Crystal & Symmetry & Functional & Volume [Å³ per atom] & lab value \\
\hline
NaHgF$_{4}$ & C2/m, #12 & r2SCAN meta-GGA & 14.1 & - \\
Ti2MoCo & Fm-3m & r2SCAN meta-GGA & 14.2 & - \\
BaSrAu2 & Amm2 & r2SCAN meta-GGA & 31.6 & - \\
Ho$_{5}$YN$_{6}$ & C2/m, #12 & r2SCAN meta-GGA & 14.3 & - \\
In$_{6}$Ge$_{2}$IrO$_{8}$ & Fm$\bar{3}$m, #225 & r2SCAN meta-GGA & 15.2 & - \\
SrLa$_{2}$SnC & P4/mmm, #123 & r2SCAN meta-GGA & 29.0 & - \\
Ag$_{2}$Nb$_{3}$AsS$_{6}$ & Amm2, #38 & r2SCAN meta-GGA & 19.2 & - \\
Fr2LiIr(CN)6 & Fm-3m & r2SCAN meta-GGA & 19.4 & - \\
Co3Al & Pmmn & r2SCAN meta-GGA & 11.3 & - \\
ScZrPtZn & Pmmm, #47 & r2SCAN meta-GGA & 18.2 & - \\
Ti$_{3}$PtC & Imma, #74 & r2SCAN meta-GGA & 14.2 & - \\
U3Ni4Si4 & Immm & r2SCAN meta-GGA & 16.6 & - \\
KNaMnCl4 & P21/m & r2SCAN+U+rVV10 & 26.6 & - \\
Y$_{3}$GeC & Cmcm, #63 & r2SCAN meta-GGA & 22.2 & - \\
Pr$_{6}$Fe$_{13}$Hg & I4/mcm, #140 & r2SCAN meta-GGA & 19.6 & - \\
AlHBr$_{4}$ & C2/c, #15 & r2SCAN+rVV10 & 28.1 & - \\
β-Cu$_{2}$V$_{2}$O$_{7}$ & - & r2SCAN meta-GGA & 13.3 & volume = 13.30 Å³/atom (diffraction) \\
Ca$_{2}$Rh$_{3}$P$_{3}$ & Pmmn, #59 & r2SCAN meta-GGA & 16.7 & - \\
IrGaAl & Pnma & r2SCAN meta-GGA & 14.8 & - \\
Sn$_{2}$SeI$_{2}$ & R$\bar{3}$m, #166 & r2SCAN+rVV10 & 34.6 & - \\
SrPd2SnSi & P4/nmm & r2SCAN meta-GGA & 20.6 & - \\
NbPt12Ga3 & P4/mmm & r2SCAN meta-GGA & 15.1 & - \\
Y$_{2}$MgFe$_{2}$ & Cmmm, #65 & r2SCAN meta-GGA & 22.3 & - \\
CrAsS$_{3}$ & Pnma, #62 & r2SCAN+rVV10 & 19.4 & - \\